First-principles data

* Ti2AlC MAX phase, neutral aluminum on the titanium site (AlTi), 32-atom cell, from the pure elements: PET-MAD-S 1.6 (machine-learned potential) formation energy 1.7 eV
* CrZrO3 [Pnma], N substituting for O (2-fold site), 8.33% N: LAK (remark: not the ground state) net spin moment of the cell 15 μB, largest spin moment on one atom 3.634 μB
* (11-20)-oriented ordered AlP0.5As0.5 surface [P3m1], 6.0 Å film: SevenNet-l3i5 (machine-learned potential) surface energy 0.8 J/m2
* (11-20)-oriented NaCuAs surface [P6_3/mmc], 4.1 Å film: r2SCAN work function 4.8 eV
* Hf2V2TiN5 [Immm]: PBEsol (remark: doubtful) density 9.588 g/cm³
* TaTi7Si8 [Pmmm], titanium-site magnesium (MgTi) (site 5 of 5), 1 in 14: MACE-MPA-0 (machine-learned potential) substitution energy 1.4 eV
* Li2PdGa [F-43m], (110) surface, 6.4 Å film: LDA (remark: doubtful: it includes the strain energy of another functional's geometry) surface energy 1.1 J/m2
* (100)-oriented NbMo surface [P2/m], 3.7 Å film: r2SCAN density of states within about 0.2 eV of the Fermi level 1.064 states/eV per atom
* (110)-oriented antifluorite Li2Te surface [Fm-3m], 11.5 Å film: r2SCAN+D3(BJ) ionization potential 5.4 eV
* (100)-oriented GaAl2 surface [C2/m], 21.0 Å film: r2SCAN+D3(BJ) (remark: doubtful: it includes the strain energy of another functional's geometry) surface energy 0.9 J/m2
* (100)-oriented D022 TiAl3 surface, 7.6 Å film: LDA mean distance to the nearest neighbour 2.675 Å, distance between the film's outermost nuclei 5.776 Å, shortest distance between two atoms 2.658 Å
* HfSn2S5Se [Cm], freestanding sheet, 2 layers: HSE06@PBE computed band gap 1.4 eV
* LaCu2 [P6/mmm]: PBEsol volume 20 Å³/atom [measured: volume = 20.76 Å³/atom (diffraction)]
* BaLaGaO4 [I4mm], neutral missing gallium atom (VGa), 35-atom cell: PBE+D3 net spin moment of the cell 3 μB, largest spin moment on one atom 0.298 μB
* ordered Ga0.5Al0.5As [Pmc2_1]: MACE-MPA-0 (machine-learned potential) formation energy -0.4 eV/atom
* CdPb3O4 [P4mm]: PBE+D3(BJ) volume 19 Å³/atom